Simulation summary

trigonal HfLa₃Ni₅O₁₄ (space group P321) was studied in PBE+U, where its maximum local spin moment equals 2.090 Bohr magnetons. monoclinic CrNaO₂ (space group C2/m) (4 GPa) was studied in revTPSS, where its maximum local spin moment equals 2.710 Bohr magnetons. monoclinic LaMnO₆Te (space group Cc) was studied in r2SCAN meta-GGA, where its maximum local spin moment equals 3.740 Bohr magnetons. PbMnCl6 (space group Pmma) was studied in optB88-vdW, where its maximum local spin moment equals 3.845 Bohr magnetons. tetragonal Co₂EuSi₂ (space group I4/mmm) (-3% (001) biaxial strain) was studied in DFT (PBE), where its maximum local spin moment equals 6.410 Bohr magnetons, its ΔE vs. the undeformed cell equals 21.18 meV atom⁻¹ and its average in-plane stress (tensile positive) equals -7.401 GPa. Within DFT (PBE), O3-CrKS₂ is found to have a maximum local spin moment of 2.952 Bohr magnetons. In experiments on it, the ordered moment is 3.04 μB (for Cr, powder neutron diffraction). hexagonal Br₃CsV (space group P6₃/mmc) (-3% (0001) biaxial strain) was studied in DFT (PBEsol), where its maximum local spin moment equals 2.478 Bohr magnetons, its ΔE vs. the undeformed cell equals 7.665 meV atom⁻¹ and its average in-plane stress (tensile positive) equals -1.390 GPa. When unstrained Br3CsV (CsNiCl3 type, P63/mmc) is measured, the ordered moment is 1.87 μB (for V, neutron diffraction). Within PBE+U, triclinic Cr₈Fe₃NiO₁₆ (space group P1) is found to have a maximum local spin moment of 3.700 Bohr magnetons. Within DFT (PBE), cubic O₃VY (space group Pm-3m) (remark: doubtful) is found to have a maximum local spin moment of 0.383 Bohr magnetons. Experimentally, O3VY (distorted perovskite, below 71 K, Pnma) has an ordered moment of 1.6 μB (for V, neutron scattering). monoclinic FeInO₆Zn₃ (space group Cm) was studied in PBE+U, where its maximum local spin moment equals 4.220 Bohr magnetons. Within HSE06 hybrid DFT, tetragonal O₆RuSr₂Ti (space group P4/mmm) is found to have a maximum local spin moment of 1.131 Bohr magnetons. A two-dimensional (2D) nanosheet of Bi₂MnTe₄ was studied in LDA+U, where its maximum local spin moment equals 4.452 Bohr magnetons.